Simulation summary

BaSrHfS4 (space group Cmmm), +1% biaxial strain in the (001) plane / r2SCAN+SOC (remark: doubtful) / conduction-band effective mass 0.27 mₑ
orthorhombic Ag2Ge4O9 (space group Pca2_1, #29) / DFT (r2SCAN) (remark: doubtful) / orientationally averaged effective hole mass (harmonic average) 6.664 mₑ
orthorhombic Ga2AlN3 (space group Cmc2_1, #36), keeping the AlIn2N3 lattice / DFT-LDA / calculated minimum vertical band gap 1.323 eV [measured: Ga2AlN3 (alloy, P63mc): band gap = 4.09 eV (film, photoluminescence peak)]
trigonal PtNbHfS6 (space group P3m1, #156), under uniaxial strain of +2% in the [11-20] direction / r2SCAN+D3(BJ) / R at 589 nm 36.22 % / refractive index at 589 nm 3.717 / k at 589 nm 1.030 / refractive index at 193 nm 2.169 / k at 193 nm 1.801
tetragonal NbRb3O4 (space group I-42m, #121), (100) plane strained biaxially by +3% / GW (G₀W₀@PBEsol) / calculated energy band gap 5.0 eV
trigonal V2WS2Se4 (space group P3m1, #156), applied [11-20]–[1-100] shear of +1.5% / rev-vdW-DF2 / magnetic moment per atom 0.2 μB/atom
NaLi3ZrSe2S2 (space group Cmm2) / DFT (PBEsol) (remark: without LO-TO splitting) / highest optical phonon frequency at Γ 446 cm⁻¹
orthorhombic Sn2Cu2Sr3 (space group Immm, #71) / PET-MAD-S 1.6 (machine-learned potential) / shear modulus (VRH average) 18.26 GPa / modulus of elasticity (Hill average) 47.28 GPa / Poisson's ratio from the Hill-averaged bulk and shear moduli 0.295 / longitudinal wave speed cL in a polycrystal 3.532 km s⁻¹ / transverse acoustic velocity vT in polycrystalline form 1.906 km s⁻¹ / Debye temperature derived from elastic moduli 204.7 K